At the r2SCANh level, tetragonal ZrCa₄N₄ (I4/m, no. 87) shows a formation energy per atom of -1.03 eV/atom.
At the DFT-HSE06 level, monoclinic Al₄Ga₂O₉ (C2/c, no. 15) shows a formation energy per atom of -2.73 eV/atom.
According to DFT-r2SCAN, monoclinic La₂₄OTe₄₅I (Cm, no. 8) has a formation energy per atom of -1.66 eV/atom.
At the DFT-r2SCAN level, HfTiO4 (Pca21) shows a formation energy per atom of -3.55 eV/atom. As measured, HfTiO4 (orthorhombic alpha-PbO2 type, disordered, Pbcn) has a formation enthalpy of -2034 kJ/mol (powder, 298 K, oxide-melt solution calorimetry with tabulated oxide enthalpies).
According to DFT-r2SCAN, tetragonal Al₂Cu₂TiSi₃P₈ (P-4, no. 81) has a formation energy per atom of -0.42 eV/atom.
According to DFT (LDA), trigonal V₂Mg₂C (P-3m1, no. 164) has a formation energy per atom of -0.24 eV/atom.
At the DFT-r2SCAN level, monoclinic Sc₈YCa₃O₁₆ (Pm, no. 6) shows a formation energy per atom of -3.68 eV/atom.
According to r2SCAN+rVV10, rhombohedral La₂K₂S₃ (R-3m, no. 166) has a formation energy per atom of -1.94 eV/atom.
According to DFT-r2SCAN, cubic SnPdU (F-43m, no. 216) has a formation energy per atom of -0.52 eV/atom.
According to DFT-r2SCAN, triclinic Pt₁₆Ni₁₆Ge₆Si₂₄BAs (P1, no. 1) has a formation energy per atom of -0.51 eV/atom.
According to DFT-r2SCAN, cubic platinum digermanide (PtGe₂) (Fm-3m, no. 225) has a formation energy per atom of -0.28 eV/atom.
According to DFT-r2SCAN, hexagonal Sc₂₁CsB₂₄Sb₆N₆ (P-62m, no. 189) has a formation energy per atom of -1.09 eV/atom.